DFT results

| Compound | Symmetry | experiment | Functional | Remark | Maximum zone-center phonon frequency (no LO-TO splitting) [cm⁻¹] |
|---|---|---|---|---|---|
| TiGeCSi | P3m1, #156 | - | GGA-PBEsol | without LO-TO splitting | 669 |
| cadmium germanium nitride (CdGeN2) | R3m, #160 | - | SevenNet-l3i5 (machine-learned potential) | without LO-TO splitting | 746 |
| PbCdSnTe3 | P3m1, #156 | - | GGA-PBEsol | without LO-TO splitting | 130 |
| InAlO3 | R3c, #161 | - | MACE-MPA-0+D3(BJ) (machine-learned potential) | without LO-TO splitting | 673 |
| Ag2CuAl | P3m1, #156 | - | PET-OMat-S (machine-learned potential) | without LO-TO splitting | 307 |
| Cu3Al4 | C2/m, #12 | - | PET-MAD-S 1.6 (machine-learned potential) | without LO-TO splitting | 371 |
| In5GaTe3Se3 | Cm, #8 | - | PET-OMat-S+D3(BJ) (machine-learned potential) | without LO-TO splitting | 239 |
| TiCoCu2 | Pmmm, #47 | - | MACE-MPA-0 (machine-learned potential) | without LO-TO splitting | 250 |
| CoAgCu | I4mm, #107 | - | EAM (force field) | without LO-TO splitting | 230 |
| HfWO4 | P21 | - | PET-MAD-S 1.6 (machine-learned potential) | without LO-TO splitting | 711 |
| Sr2HfZrO6 | I4/m, #87 | - | GGA-PBEsol | without LO-TO splitting | 807 |
| Ti3Cu2Al | Pmmn, #59 | - | EAM (force field) | doubtful: it relaxed to a cell whose proportions differ from the given one's by over 8%; without LO-TO splitting | 294 |
| PtZnGa2Al2 | R3m, #160 | - | SevenNet-l3i5 (machine-learned potential) | without LO-TO splitting | 263 |
| WMoSe3Te | Pmn21, #31 | - | PET-OMat-S+D3(BJ) (machine-learned potential) | without LO-TO splitting | 322 |
| SnGeSeTe | R3m | - | MACE-MPA-0 (machine-learned potential) | without LO-TO splitting | 168 |
| silver gallate (AgGaO2) | P3m1, #156 | AgGaO2 (3-layer polytype, R-3m): highest zone-centre phonon = 674 cm⁻¹ (powder, Raman) | MACE-MPA-0 (machine-learned potential) | without LO-TO splitting | 713 |